Computed values

AlB2-type NbB₂ (P6/mmm, no. 191), shear strain of +1.2% between the [112̄0] and [0001] directions by r²SCAN+D3(BJ)+SOC → average DOS within approximately ±0.2 eV of the Fermi level 0.324 states/eV per atom, average vF 8.652 10⁵ m/s, elastic strain energy 1.022 meV/atom, stress in shear 2.939 GPa
orthorhombic PdSn by WC → average DOS within approximately ±0.2 eV of the Fermi level 0.239 states/eV per atom
Na₂Li₂Zn₂SeS₃ (Cm, no. 8) by PBEsol → ΔEf -1.0 eV/atom
ZnRhIn₂ (P4/mmm, no. 123) by PBEsol → frequency of the lowest Γ-point optical mode (negative values denote imaginary frequencies) -67.82 cm^-1
In₂Ga₄AlP₇ (Imm2, no. 44), -2% axial strain in the [100] direction by r2SCAN (remark: without LO-TO splitting) → top zone-centre optical mode 460 cm^-1
Zr₂PtSi₂ (Immm, no. 71) by LDA → calculated band gap 0.0 eV
Nb₃Rh (Pm3̄n, no. 223), (111) in-plane biaxial strain of +2%, no out-of-plane cell relaxation by r2SCAN (remark: without LO-TO splitting) → top zone-centre optical mode 291 cm^-1
MgZnSeTe (R3m, no. 160), -0.8% (0001) biaxial strain by r2SCAN → ε⊥ (normal to the (0001) plane) 0.539 %
Ti₂TaAl₉ (Fmmm, no. 69) by PBEsol → ΔEf -0.4 eV/atom
TaWSe3S (Pm), -0.75% biaxial strain in the (001) plane by LDA → average DOS within approximately ±0.2 eV of the Fermi level 0.524 states/eV per atom
La₂Rh₃Zn (R3̄m, no. 166) by PBEsol → basal-plane ρλ 16.15 10⁻¹⁶ Ω m², (ρλ)_c 12.67 10⁻¹⁶ Ω m², Poisson's ratio (Hill) 0.361, isotropic aggregate VP 4.263 km/s, polycrystalline transverse sound velocity 1.988 km/s, elastic-constant Debye temperature TD 252.9 K
orthorhombic MgSiN₂, -1.2% axial strain in the [100] direction by PBEsol → εs 9 [measured: unstrained MgSiN2 (Pna21): static permittivity = 9.5 (powder)]
Ga2AlBSb4 (P3m1) by HSE06 → average DOS within approximately ±0.2 eV of the Fermi level 0.021 states/eV per atom
Cd₄PbS₄Se (R3m, no. 160) by HSE06 → calculated lowest direct bandgap 2.072 eV
LaNi₃Cu₂ (P6/mmm, no. 191), +2.4% (0001) biaxial strain by HSE06 → frequency of the lowest Γ-point optical mode (negative values denote imaginary frequencies) 41.27 cm^-1
Hf₃NbCN₃ (P4/mmm, no. 123) by HSE06 → ΔEf -1.5 eV/atom